Simulation summary

Task: estimate the r²SCAN result for InAl2As3 in Imm2 (under biaxial strain of -2.4% in the (001) plane).
Answer: energy relative to the unstrained cell 9.874 meV/atom and mean in-plane stress, positive in tension -2.746 GPa

Task: estimate the r²SCAN result for Fr2Cs2CuBr3 in Cmmm.
Answer: mean distance from Cs to its 6 nearest neighbours 3.699 Å

Task: estimate the rigid-ion Morse (force field) result for BaSr2O3 in Immm.
Answer: lowest optical phonon at the zone centre (negative if imaginary) -95.01 cm⁻¹

Task: estimate the GGA-PBEsol result for YLu3O8 in Cm (remark: without LO-TO splitting).
Answer: highest zone-center phonon frequency 898 cm-1

Q: What does GGA-PBEsol give for TiIrCu in Cmcm?
A: The lowest optical phonon at the zone centre (negative if imaginary) is 17.80 cm⁻¹.

Task: estimate the GGA-PBEsol result for LiGaSe2 in P-4m2.
Answer: shear modulus (Hill average) 16.93 GPa, Young's modulus (Hill average) 44.72 GPa, elastic constant C11 90.58 GPa, elastic constant C12 13.31 GPa and elastic constant C13 28.85 GPa

Q: What does HSE give for In2Al2P3As in P-4m2 (+1.5% [110] uniaxial strain)?
A: The lowest optical phonon at the zone centre (negative if imaginary) is 55.81 cm⁻¹.

Task: estimate the GGA-PBEsol result for Pb7Sn3 in C2/m.
Answer: bulk modulus 50 GPa

Q: What does GGA-PBEsol give for CaIrO3-type MgGeO3 (under biaxial strain of +0.5% in the (100) plane)?
A: The calculated band gap is 2.71 eV.
Experiment gives unstrained MgGeO3 (Pbca) an optical gap of 5.68 eV (polycrystal, 295 K, diffuse reflectance).

Task: estimate the r2SCAN+rVV10 result for CaLa2Au in R-3m.
Answer: calculated band gap 0.00 eV

Q: What does GGA-PBEsol give for La4ZnIn in P4/mmm?
A: The volume is 29.5 Å³/atom.

Task: estimate the GGA-PBEsol result for HgCd3O4 in Pmmm (-1.5% [010] uniaxial strain) (remark: without LO-TO splitting).
Answer: highest zone-center phonon frequency 397 cm-1

Q: What does MACE-MPA-0 (machine-learned potential) give for Mn5Ni in P-62m?
A: The bulk modulus is 127 GPa.

Q: What does r²SCAN give for HgScAu2Si2 in P-6m2 (+4.5% biaxial strain in (0001), no Poisson relaxation)?
A: The calculated band gap is 0.00 eV.

Task: estimate the HSE result for Nb3Fe in Fm-3m.
Answer: calculated band gap 0.00 eV

Task: estimate the GAM result for SrCa2Se3 in P-3m1.
Answer: hole mass (harmonic mean over directions) 0.444 m_e, shear modulus (Hill average) 28.10 GPa, Young's modulus (Hill average) 68.76 GPa, elastic constant C11 77.39 GPa and elastic constant C12 22.54 GPa

Task: estimate the r²SCAN result for Na2HgSe2 in I4/mmm (under biaxial strain of -0.8% in the (001) plane) (remark: without LO-TO splitting).
Answer: highest zone-center phonon frequency 257 cm-1

Task: estimate the GGA-PBEsol result for PdPtAuCu2 in Cm (P = 10 GPa).
Answer: lowest optical phonon at the zone centre (negative if imaginary) 111.1 cm⁻¹

Task: estimate the HSE result for AgAlSeS in I2_12_12_1.
Answer: mean distance from S to its 4 nearest neighbours 2.431 Å

Q: What does MS2 give for Ni2AgGa in I4/mmm?
A: The density of states within about 0.2 eV of the Fermi level is 0.363 states/eV per atom and the mean Fermi velocity is 6.524 10⁵ m/s.

Q: What does r²SCAN give for TaCo2Al in Fm-3m (-0.75% uniaxial strain along [110])?
A: The volume is 12.9 Å³/atom.

Q: What does PET-OMat-S (machine-learned potential) give for AlIn3Se4 in Pm-3m?
A: The shear modulus (Hill average) is 17.83 GPa, the Young's modulus (Hill average) is 48.82 GPa, the elastic constant C11 is 83.61 GPa, the elastic constant C12 is 51.27 GPa, the elastic constant C44 is 19.04 GPa and the Poisson's ratio (Hill average) is 0.369.

Q: What does revTPSS give for trirutile-type MgTa2O6 (under biaxial strain of +1.5% in the (001) plane)?
A: The calculated band gap is 2.93 eV.
As measured, MgTa2O6 (P42/mnm) has an optical gap of 4.28 eV (at an unstated temperature, from the absorption edge in transmission, on a single crystal).

Task: estimate the GGA-PBEsol result for CdZn3Te4 in P-4m2 (+1.6% biaxial strain in the (001) plane, other dimensions held).
Answer: calculated smallest direct gap 0.897 eV